First-principles data

## half-Heusler YPdSb (space group F-43m, no. 216), (001) biaxial strain, ε = -3.6%
B3LYP results
theoretical lowest direct bandgap: 1.597 eV

## T′-La2CuO4, (110) biaxial strain, ε = +2%
PET-MAD-S 1.6 (machine-learned potential) results
V/N: 14.6 Å³ per atom
experiment: unstrained La2CuO4 (Cmce): volume 13.58 Å³/atom (diffraction)

## In4GaN5 (indium gallium nitride) (space group R3m, no. 160)
GGA-PBEsol results
arithmetic mean of the Voigt and Reuss shear moduli: 56.90 GPa
Hill-averaged Young's modulus: 150.5 GPa
elastic stiffness c11: 231.7 GPa
elastic stiffness c12: 99.80 GPa
elastic stiffness c13: 85.46 GPa
elastic stiffness c33: 271.4 GPa

## PtPbF6 (platinum lead fluoride) (space group R-3, no. 148), fixed NiPbF6 cell
GGA-PBEsol results
remark: without LO-TO splitting
highest phonon wavenumber at q = 0 (without LO–TO splitting): 606 1/cm